compound & symmetry & case & functional & remark & result & experiment \\
\hline
Pb$_5$Sn$_3$O$_{12}$ & P1, no. 1 & - & r2SCAN+rVV10 & - & formation energy from the elements -1.41 eV atom⁻¹ & - \\
NaH2N & P-421m & - & LDA & - & lowest optical phonon frequency at Γ (imaginary shown as negative) 153.8 cm-1 & - \\
Al$_2$GaCu & Cmcm, no. 63 & - & r²SCAN & - & theoretical density 4.992 g/cm3; mean nearest-neighbor separation 2.512 angstrom; unit-cell parameter a 3.791 angstrom; unit-cell parameter b 8.880 angstrom; c lattice constant 7.401 angstrom; mean distance between the copper site and the 9 closest atoms 2.552 angstrom & - \\
Mo2SiGe3 & Amm2 & - & WC & - & formation energy from the elements -0.30 eV atom⁻¹ & - \\
SnCuSr & P6$_3$/mmc, no. 194 & - & optB88-vdW & - & elastic constant C$_{33}$ 38.48 GPa; elastic constant C$_{44}$ 22.54 GPa; Poisson's ratio (Hill) 0.311; longitudinal wave velocity of the polycrystalline aggregate 3.489 km s⁻¹; transverse sound velocity v$_t$ of the polycrystalline aggregate 1.827 km s⁻¹; elastic-constant Debye temperature T$_D$ 200.9 K & - \\
ZrSrSeO$_6$ & P312, no. 149 & at the lattice parameters of SrZrTeO$_6$ & PBEsol & - & static dielectric constant κ 15.0 & - \\
WPd2Ag & P4/mmm & +0.75% biaxial strain in the (001) plane & rMS-RPBEl & - & calculated E$_g$ 0.00 eV & - \\
Fe$_6$SbSi & P4/mmm, no. 123 & - & PET-OMat-S (machine-learned potential) & - & G$_H$ 74.75 GPa; VRH Young's modulus 196.6 GPa; elastic constant C$_{11}$ 302.8 GPa; elastic constant C$_{12}$ 71.90 GPa; elastic constant C$_{13}$ 155.8 GPa; elastic constant C$_{33}$ 222.8 GPa & - \\
AuH$_4$WNS$_4$ & I-4, no. 82 & - & rVV10 & without LO-TO splitting & highest optical phonon frequency at Γ 3244 cm-1 & - \\
spinel ZnGa2O4 & Fd-3m & +1.5% uniaxial strain along [110] & BEEF-vdW & - & mean atomic volume 11.0 Å3/atom & - \\
2H-AlAuO$_2$ & - & - & mBJ & - & calculated E$_g$ 1.15 eV & - \\
LaSi2NbO8 & I-4m2 & - & PET-OMat-S (machine-learned potential) & - & lowest optical phonon frequency at Γ (imaginary shown as negative) 101.9 cm-1; κ$_l$,avg (300 K) 3.543 W/m-K; κ$_{lat}$ ⊥ c at 300 K 3.024 W/m-K; κ$_L$ along the c axis at 300 K 4.582 W/m-K; isotopically pure lattice thermal conductivity κ$_{pure}$ at 300 K, averaged over x, y and z 3.549 W/m-K & - \\
Cd$_6$STe$_5$ & C2/m, no. 12 & - & MACE-MPA-0 (machine-learned potential) & without LO-TO splitting & highest optical phonon frequency at Γ 147 cm-1 & - \\
ordered ZnS$_{0.75}$Se$_{0.25}$ & P-4m2, no. 115 & under 4 GPa & r²SCAN & - & calculated E$_g$ 2.60 eV & - \\
B19 PtMo & - & -0.5% strain applied along the [001] axis & OFR2 & - & DOS within ~0.2 eV of E$_F$ 0.717 states/eV per atom; average Fermi velocity 3.763 10⁵ m/s; E$_{strained}$ − E$_{unstrained}$ 0.593 meV per atom; stress along the uniaxial loading direction (positive for tension) -2.131 GPa & - \\
Cu$_2$InYO$_4$ & P2/m, no. 10 & - & GW (G0W0@r2SCAN) & - & calculated E$_g$ 2.53 eV & - \\
Pb$_2$Pt & Fm-3m, no. 225 & - & MACE-MPA-0 (machine-learned potential) & - & mean atomic volume 26.7 Å3/atom & - \\
Y2GeBr2 & R-3m & - & HSE06+D3(BJ) & - & mean atomic volume 27.6 Å3/atom & - \\
SnCo$_2$Sc & Fm-3m, no. 225 & under 20 GPa & r²SCAN & - & unit-cell parameter a 5.957 angstrom; theoretical density 8.845 g/cm3; mean nearest-neighbor separation 2.580 angstrom; minimum first-shell distance around Sc 2.580 angstrom; maximum distance from Sc to its first-shell neighbors 2.580 angstrom; volume change -10.36 % & SnCo2Sc (Fm-3m) at ambient pressure: a = 6.188 Å (diffraction) \\
SnGe$_7$Si$_4$ & P1, no. 1 & -0.8% (001) biaxial strain & WC & - & calculated E$_g$ 0.34 eV & - \\
AlB$_2$P$_3$ & P3m1, no. 156 & at the lattice parameters of AlB$_2$As$_3$ & PBEsol & - & lowest optical phonon frequency at Γ (imaginary shown as negative) 126.3 cm-1 & - \\
Ca4BaTe5 & I4/mmm & - & r²SCAN & - & calculated minimum vertical band gap 1.872 eV & - \\
InSrCsI$_6$ & P312, no. 149 & - & PBEsol & - & mean atomic volume 51.2 Å3/atom & - \\
PtNb$_3$Hf$_2$ & R-3m, no. 166 & - & r2SCAN+SOC & - & calculated E$_g$ 0.00 eV & - \\